Crystal; Symmetry; Case; Method; Remark; Result; experimental value
PtCo4Ni; #156; -; DFT (PBEsol); -; magnetization M 1.30 μB/atom; -
half-Heusler MgCuSb; #216; -; DFT (PBEsol); -; atomic volume 19.5 A^3/atom; volume 19.55 Å³/atom (diffraction)
CrAsS2; #12; on the lattice of CrSbS2; r2SCAN+rVV10; -; magnetization M 0.00 μB/atom; -
In3GaN4; #221; -; DFT (r2SCAN); -; atomic volume 12.0 A^3/atom; -
MoW5Ir4Ni2; Cm; -2.4% biaxial strain in the (001) plane; PET-OMAD-S (machine-learned potential); -; atomic volume 14.0 A^3/atom; -
Fe2Co3Sn; #164; -; DFT (PBEsol); -; heat of formation -0.01 eV/atom; -
Ca2LaYCu2Se6; Pm; -; DFT (PBEsol); -; CBM effective mass 0.48 m_e; -
C8H18N2Te4; C2/m; at 1 GPa; HSE06+D3(BJ); without LO-TO splitting; ω_max(Γ) 3158 1/cm; -